Computed values

Task: estimate the DFT (r2SCAN) result for a (100)-oriented triclinic SrMo₄O₈ surface (P1̄, no. 2).
Answer: surface energy 1.41 J/m²

Q: What does DFT (r2SCAN) give for Li2NiOsIr4 (Pmm2)?
A: The net moment is 0.00 μB per atom.

Q: What does DFT (r2SCAN) give for hexagonal ScSe (scandium monoselenide) (P6₃/mmc, no. 194)?
A: The density is 5.05 g/cm³, the energy above competing phases is -48 meV/atom, the cohesive energy is 5.11 eV/atom and the states at Fermi level is 0.45 per eV per atom.

Task: estimate the DFT (r2SCAN) result for monoclinic Y₂GeO₅ (yttrium oxyorthogermanate) (C2/c, no. 15).
Answer: lattice thermal conductivity in its best direction at 300 K by the Boltzmann equation in r2SCAN 3.37 W/(m K)

Task: estimate the r2SCAN, of the electrons alone, at long wavelengths result for monoclinic Na₂CN₂ (disodium cyanamide) (C2/m, no. 12).
Answer: birefringence 0.317 and refractive index 1.626

In the lab, CuGaS2 (I-42d) shows a band gap of 2.53 eV (with an exciton binding energy of 29 meV added, extrapolated to 0 K, by photoluminescence, on a single crystal).
Task: estimate the hybrid DFT (HSE06) result for chalcopyrite CuGaS2 (I-42d).
Answer: theoretical band gap 2.15 eV

Task: estimate the DFT (r2SCAN) result for tetragonal TaVIr₂Si₂ (P4̄m2, no. 115).
Answer: net moment 0.00 μB per atom

Q: What does DFT (r2SCAN) give for PbAl2Te4 (Pccn)?
A: The energy of formation is -0.54 eV per atom.

Q: What does r2SCAN+rVV10 give for orthorhombic CsKIn₂Sb₈ (Pmn2₁, no. 31)?
A: The net moment is 0.00 μB per atom.

Task: estimate the DFT (r2SCAN) result for Na5Ba2Te2 (P4/nmm).
Answer: density 2.68 g/cm³, energy above competing phases 62 meV/atom, cohesive energy 2.44 eV/atom and states at Fermi level 0.36 per eV per atom

Task: estimate the DFT (r2SCAN) result for rhombohedral TlInSeS (R3m, no. 160).
Answer: shear modulus 23 GPa and Young's modulus 60 GPa

Q: What does the bands' velocities (r2SCAN, with PBEsol's spin-orbit correction) give for rhombohedral Sc₂BiSb (R3̄m, no. 166) (spin-orbit: if heavy)?
A: The plasma energy in r2SCAN, with any correction for spin-orbit coupling is 2.46 eV.